{"formula": "CsPO2", "sg": "P3121", "xc": "DFT-PBEsol", "orientationally averaged effective hole mass (harmonic average) [mₑ]": 1.194, "modulus of rigidity (Hill average) [GPa]": 8.85, "Young's modulus (Voigt–Reuss–Hill average) [GPa]": 22.01, "stiffness matrix element C11 [GPa]": 27.11, "stiffness matrix element C12 [GPa]": 9.87}
{"formula": "Ir2SbAsS2", "sg": "#4", "xc": "DFT-r2SCAN", "orientationally averaged effective hole mass (harmonic average) [mₑ]": 0.507}
{"formula": "rhombohedral LAO", "case": "+3% shear, axes [0001] and [11-20]", "xc": "DFT-PBEsol", "orientationally averaged effective hole mass (harmonic average) [mₑ]": 1.393, "median optical transition energy [eV]": 8.852, "strain energy per atom [meV atom⁻¹]": 2.663, "shear component of the stress tensor [GPa]": 2.782}
{"formula": "N (nitrogen)", "sg": "#15", "case": "pressurized to 2 GPa", "xc": "rev-vdW-DF2", "remark": "doubtful", "orientationally averaged effective hole mass (harmonic average) [mₑ]": 3.691}
{"formula": "BiTiBaNaO6", "sg": "#216", "case": "under biaxial strain of +0.5% in the (001) plane", "xc": "SCAN+rVV10", "remark": "doubtful", "orientationally averaged effective hole mass (harmonic average) [mₑ]": 1.328}
{"formula": "9R-zinc sulphide", "xc": "DFT-PBEsol", "orientationally averaged effective hole mass (harmonic average) [mₑ]": 0.430, "modulus of rigidity (Hill average) [GPa]": 34.32, "Young's modulus (Voigt–Reuss–Hill average) [GPa]": 89.89, "stiffness matrix element C11 [GPa]": 127.9, "stiffness matrix element C12 [GPa]": 59.56, "experiment": "ZnS (F-43m): shear modulus 31.5 GPa (295 K, Voigt-Reuss-Hill average of measured elastic constants); ZnS (phase not stated): hole mass 0.59 m_e, Young's modulus 75 GPa (polycrystal, CVD)"}
{"formula": "In3GaTe4 (indium gallium telluride)", "case": "free-standing 2D crystal, uniaxial strain of -1.5% parallel to the shortest primitive vector", "xc": "DFT (LDA)", "orientationally averaged effective hole mass (harmonic average) [mₑ]": 2.587}
{"formula": "Ba2Bi2O5", "sg": "P21/c", "case": "at 4.5 GPa", "xc": "N12", "orientationally averaged effective hole mass (harmonic average) [mₑ]": 1.554}
{"formula": "Li2TiF6", "sg": "P42/mnm", "case": "+0.8% biaxial strain in the (100) plane", "xc": "DFT-r2SCAN", "orientationally averaged effective hole mass (harmonic average) [mₑ]": 3.562, "strain energy per atom [meV atom⁻¹]": 0.179, "average in-plane stress (tensile positive) [GPa]": 0.823}
{"formula": "C4H5BrN2O", "sg": "#2", "xc": "optB88-vdW", "orientationally averaged effective hole mass (harmonic average) [mₑ]": 3.235}
{"formula": "MgSbSe2I", "sg": "#12", "xc": "PBEsol+D3", "remark": "doubtful", "orientationally averaged effective hole mass (harmonic average) [mₑ]": 0.716}
{"formula": "C2H6Hg2O6Se2", "sg": "#15", "case": "pressurized to 6 GPa", "xc": "DFT (LDA)", "orientationally averaged effective hole mass (harmonic average) [mₑ]": 1.647}
{"formula": "AgBaPO4", "sg": "#112", "xc": "vdW-DF-C09", "orientationally averaged effective hole mass (harmonic average) [mₑ]": 1.918, "energy relative to the I-4 ordering [meV atom⁻¹]": 71.45}
{"formula": "MgK2Cl2Br2", "sg": "#139", "xc": "DFT-r2SCAN", "orientationally averaged effective hole mass (harmonic average) [mₑ]": 1.811}
{"formula": "Se", "sg": "C2221", "case": "-3% uniaxial strain along [010], other dimensions held", "xc": "TASK", "orientationally averaged effective hole mass (harmonic average) [mₑ]": 0.820, "experiment": "unstrained Se (trigonal, P3121): hole mass 1.4 m_e (density-of-states)"}
{"formula": "K2HgTiSe4 (potassium mercury titanium selenide)", "sg": "#121", "xc": "DFT (LDA)", "orientationally averaged effective hole mass (harmonic average) [mₑ]": 0.924}
{"formula": "BaCu2O2 (barium copper oxide)", "sg": "#141", "xc": "DFT-PBEsol", "orientationally averaged effective hole mass (harmonic average) [mₑ]": 0.845}
{"formula": "AlGa3TeSe3", "sg": "#156", "case": "pressurized to 2 GPa", "xc": "r²SCAN+D3(BJ)", "orientationally averaged effective hole mass (harmonic average) [mₑ]": 0.287}
{"formula": "Cd5Mg2Se7", "sg": "R3m", "xc": "AM05", "orientationally averaged effective hole mass (harmonic average) [mₑ]": 0.314}
{"formula": "HgCu2SiSeS2Te", "sg": "#8", "case": "[001] axis strained uniaxially by +1%", "xc": "DFT-PBEsol", "remark": "doubtful", "orientationally averaged effective hole mass (harmonic average) [mₑ]": 0.662}
{"formula": "Na2LiMnH6 (sodium lithium manganese hydride)", "sg": "#164", "xc": "r²SCAN+rVV10", "remark": "doubtful", "orientationally averaged effective hole mass (harmonic average) [mₑ]": 7.765}
{"formula": "NaO (sodium peroxide)", "sg": "#64", "xc": "WC", "orientationally averaged effective hole mass (harmonic average) [mₑ]": 2.889}
{"formula": "LuCsCl2Br2", "sg": "#160", "case": "pressurized to 0.5 GPa", "xc": "DFT-PBEsol", "orientationally averaged effective hole mass (harmonic average) [mₑ]": 1.735}
{"formula": "RhTeCl", "sg": "#12", "xc": "DFT (LDA)", "orientationally averaged effective hole mass (harmonic average) [mₑ]": 1.137}